Calculated properties

| compound | space group | system | theory | mean atomic volume [Å³/atom] | measured |
|---|---|---|---|---|---|
| U2OsIr5 | P4/mmm, tetragonal | - | DFT (r2SCAN) | 16.2 | - |
| Hf2MnRh | Fm-3m, cubic | - | DFT-PBE | 16.6 | - |
| BiReO4 | Cmcm | - | DFT (r2SCAN) | 13.3 | volume = 13.20 Å³/atom (diffraction) |
| IrPSe | Pca2_1, orthorhombic | - | DFT-PBE | 16.8 | - |
| Li2TcCl6 | P-31m, trigonal | - | DFT (r2SCAN) | 20.5 | - |
| Cs3Sb7 | R3m | - | r2SCAN+rVV10 | 49.1 | - |
| Tl8Bi2O7 | P2, monoclinic | non-spin-polarized | DFT (r2SCAN) | 23.1 | - |
| NbMnP | Pnma, orthorhombic | non-spin-polarized | DFT-PBE | 13.1 | - |
| BaPdSe | P6_3/mmc, hexagonal | - | DFT-PBE | 26.1 | - |
| ScPtAl | P-6m2 | - | DFT (r2SCAN) | 17.7 | - |
| IrO3 | R-3c | - | r2SCAN+rVV10 | 10.5 | - |
| PbICl | Pnma, orthorhombic | - | r2SCAN+rVV10 | 30.1 | - |
| CaSnO2(OH)2 | P2_1/c, monoclinic | - | DFT-PBE | 10.6 | - |
| Zr3N3TeF | Cmcm, orthorhombic | - | r2SCAN+rVV10 | 16.0 | - |
| Na2MnTeO6 | P-31c, trigonal | - | DFT-PBE | 12.4 | - |
| Sr3Tb2Si3O12 | Pnma, orthorhombic | - | DFT (r2SCAN) | 13.7 | - |
| RbCoS2 | Cmcm, orthorhombic | - | DFT (r2SCAN) | 24.6 | - |
| Ni3Ge2P | Cmcm, orthorhombic | - | DFT (r2SCAN) | 13.2 | - |
| cubic perovskite SrNbO3 | Pm-3m, cubic | - | DFT (r2SCAN) | 13.2 | SrNbO3 (Pnma): volume = 13.07 Å³/atom (diffraction) |
| Sc2Ni6Be11 | R-3m, rhombohedral | - | DFT (r2SCAN) | 10.1 | - |
| Sc3IrC4 | C2/m, monoclinic | - | DFT-PBE | 11.7 | volume = 11.57 Å³/atom (diffraction) |
| CdHfO3 | R-3, rhombohedral | - | hybrid DFT (HSE06) | 13.2 | - |
| Zn2Cr3O8 | R-3m | - | r2SCAN+U | 10.6 | - |
| BeGaBS4 | I-4, tetragonal | - | DFT (r2SCAN) | 16.9 | - |
| K2O2 | Cmce, orthorhombic | non-spin-polarized | DFT (r2SCAN) | 18.8 | K2O2 (Cmce): volume = 19.10 Å³/atom (diffraction) |
| Na2(NO2)(NO3) | P1, triclinic | - | DFT (r2SCAN) | 13.3 | - |
| CaNiRh | Imma, orthorhombic | - | DFT (r2SCAN) | 16.2 | - |
| LuTaO4 | P2/c, monoclinic | - | hybrid DFT (HSE06) | 12.4 | volume = 11.92 Å³/atom (diffraction) |
| Ag2Se | P6_3/m, hexagonal | - | DFT (r2SCAN) | 28.6 | Ag2Se (P212121): volume = 19.80 Å³/atom (diffraction) |
| Ba3S2 | Fddd | - | r2SCAN+rVV10 | 39.3 | - |
| Fe4V2O11 | P321 | - | r2SCAN+rVV10 | 11.9 | - |
| KMnVO4 | R3c, rhombohedral | - | r2SCAN+U | 17.5 | KMnVO4 (P21/c): volume = 14.10 Å³/atom (293 K, diffraction) |